First-principles data

compound & symmetry & system & experimental value & theory & result \\
\hline
TaVCN & P3m1 & - & - & r2SCAN & V/N 10 Å3/atom \\
BaFe2HfO6 & R3 & biaxially strained by +1% in the (10-10) plane & - & PBE & magnetic moment 0.0 μ_B/atom \\
HfCoNiSi2 & I-4m2 & - & - & PBEsol & density of states within about 0.2 eV of the Fermi energy 0.712 states/eV per atom; spin polarisation near the Fermi level 3.56 %; largest atomic spin magnetic moment 0.328 μ_B \\
BaSnO2Se & P4/mmm & - & - & r2SCAN+D3(BJ) & density of states at the Fermi energy 0.117 states/eV per atom \\
TiSn3S8 & R-3m & +3% strain along the [11-20] axis, no transverse cell relaxation & - & PET-MAD-S 1.6 (machine-learned potential) & strain energy per atom 5.360 meV per atom; uniaxial stress (+ tensile, − compressive) 2.414 GPa \\
LaCeH6 & R-3m & -2.4% biaxial strain in the (11-20) plane & - & PBEsol & V/N 10 Å3/atom \\
Pt3PdSi4 & Pm & -2% uniaxial strain along [100] & - & SevenNet-0 (machine-learned potential) & V/N 15 Å3/atom \\
NbTi2Mo3N6 & P3m1 & at 5 GPa & - & LDA & density of states within about 0.4 eV of the Fermi energy 0.524 states/eV per atom \\
Cd3ZnS3Se & Pm & +2.25% strain along the [010] axis, no transverse cell relaxation & - & r2SCAN & avg. NN distance r_NN 2.472 Å; minimum first-shell distance around Cd 2.551 Å; d_max from Cd to its first coordination shell 2.682 Å \\
MgB2ZrO6 & R-3 & - & - & MACE-MPA-0 (machine-learned potential) & V/N 10 Å3/atom \\
MgZn2-type ZrRe2 & - & - & - & r2SCAN & V/N 17 Å3/atom \\
cubic BaFeO3 & - & nonmagnetic calculation & BaFeO3 (R3m): volume = 13.08 Å³/atom (293 K, diffraction) & r2SCAN & V/N 12 Å3/atom \\